DFT results

| Crystal | Space group | System | observed | Method | Remark | Result |
|---|---|---|---|---|---|---|
| MoSi2-type OsAl₂ | - | - | - | DFT (PBE) | without LO-TO splitting | highest zone-center phonon frequency 454 cm⁻¹ |
| Zr₂CN | P4/mmm | - | - | DFT-LDA | without LO-TO splitting | highest zone-center phonon frequency 529 cm⁻¹ |
| Sr₃HfTi₂O₉ | P4/mmm | (110) biaxial strain, ε∥ = +1.6%, ε⊥ = 0 | - | DFT (PBEsol) | - | energy relative to the unstrained cell 7.807 meV/atom; mean in-plane stress, positive in tension 6.378 GPa |
| NaLaSn₂O₆ | I4̄2m | - | - | DFT (PBE) | - | formation energy -2.02 eV per atom |
| Ga₅Al₂P₂As₅ | R3m | uniaxial strain ∥ [11̄00]: +3% | - | PET-MAD-S 1.6+D3(BJ) (machine-learned potential) | - | energy relative to the unstrained cell 6.496 meV/atom; uniaxial stress, positive in tension 3.249 GPa |
| orthorhombic tungsten phosphide | - | uniaxial strain ∥ [100]: -1% | unstrained WP (Pnma): volume 14.39 Å³/atom (diffraction) | PET-MAD-S 1.6 (machine-learned potential) | - | volume 14.5 Å³ per atom |
| Sn₂SiGeTe₈ | Pmmm | - | - | LAK | doubtful: it includes the strain energy of another functional's geometry | formation energy 0.31 eV per atom |
| AuRuC2O6 | R-3 | - | - | DFT (PBE) | - | net magnetic moment 0.10 μB per atom |